[r2SCAN] InGa4Al3Sb8 (R3m): computed lowest direct bandgap = 0.382 eV
[r2SCAN+D3(BJ)-ATM] WMoS2Se2 (No. 187): computed lowest direct bandgap = 1.149 eV [observed: WMoS2Se2 (alloy, P63/mmc): optical gap 1.74 eV (nanostructure, UV-Vis absorbance)]
[HSE03] α-MgCl2 (R-3m): computed lowest direct bandgap = 6.748 eV [observed: band gap 9.2 eV]
[GW (G₀W₀@PBEsol)] KNbO3 (Pm-3m), +0.75% biaxial strain in the (001) plane: computed lowest direct bandgap = 3.248 eV
[PBE] SnSi2O6 (No. 5), [100] axis strained uniaxially by -1%: computed lowest direct bandgap = 3.419 eV
[MS2] zinc-blende SiGe: computed lowest direct bandgap = 2.492 eV
[HSE06@PBE] Bi2Se2Te, two-dimensional structure, in-plane εxx = εyy = -0.75%: computed lowest direct bandgap = 1.772 eV
[HSEsol] aktashite (Cu6Hg3As4S12), [0001] axis strained uniaxially by -3%: computed lowest direct bandgap = 1.281 eV
[PBE0@PBE] HfZr3O8 (No. 115), +3% (001) biaxial strain: computed lowest direct bandgap = 6.382 eV
[PBE] Mg2SnSiN4 (No. 82), -1.5% (100) biaxial strain: computed lowest direct bandgap = 2.356 eV
[HSE06] molybdenum ditelluride, two-dimensional structure, in-plane εxx = εyy = +3%: computed lowest direct bandgap = 1.313 eV
[PBE] K2As2SnS6 (No. 147), ε = +1.5% along [11-20], all other strain components zero: computed lowest direct bandgap = 1.185 eV
[PBEsol] lead hafnate (No. 99), constrained to the PbTiO3 lattice: computed lowest direct bandgap = 2.534 eV [observed: unstrained PbHfO3 (perovskite, Pbam): band gap 3.4 eV (optical measurement)]
[r2SCAN] Zn3S2Te (I-4m2), -4.5% biaxial strain in the (001) plane: computed lowest direct bandgap = 1.492 eV
[PBEsol] YInAl2N4 (No. 25): computed lowest direct bandgap = 1.267 eV
[GW (G₀W₀@PBE)] Mg3ZnO4 (No. 123), [001] axis strained uniaxially by -2.4%: computed lowest direct bandgap = 5.457 eV
[PBEsol] AuScO2 (No. 194), +3% (0001) biaxial strain, out-of-plane dimension fixed: computed lowest direct bandgap = 2.070 eV
[revPBE] sphalerite (zinc sulfide), +2.4% (001) biaxial strain, out-of-plane dimension fixed: computed lowest direct bandgap = 1.893 eV [observed: unstrained ZnS (F-43m): band gap 3.7 eV (295 K, optical transmission)]
[r2SCAN+D3(BJ)] Ga4TeSe2S (No. 156): computed lowest direct bandgap = 0.799 eV
[PBE] WMoO6 (P21), +1.6% biaxial strain in the (001) plane: computed lowest direct bandgap = 1.343 eV
[HSE06] BaSrZrTiO6 (No. 25), [001] axis strained uniaxially by +0.75%: computed lowest direct bandgap = 4.018 eV
[PBE] 21R-silicon carbide, [1-100] axis strained uniaxially by +4.5%: computed lowest direct bandgap = 2.782 eV [observed: unstrained SiC (3C, F-43m): smallest direct gap 6.0 eV (298 K)]
[PBE+D3] GaAl2P3 (No. 36), Cmc21 ordering, 33% unlike pairs: computed lowest direct bandgap = 1.821 eV
[optB88-vdW] BST50 (No. 160), -1.6% (0001) biaxial strain: computed lowest direct bandgap = 2.264 eV [observed: BaSrTi2O6 (alloy, Pm-3m): smallest direct gap 3.96 eV (film, optical transmittance)]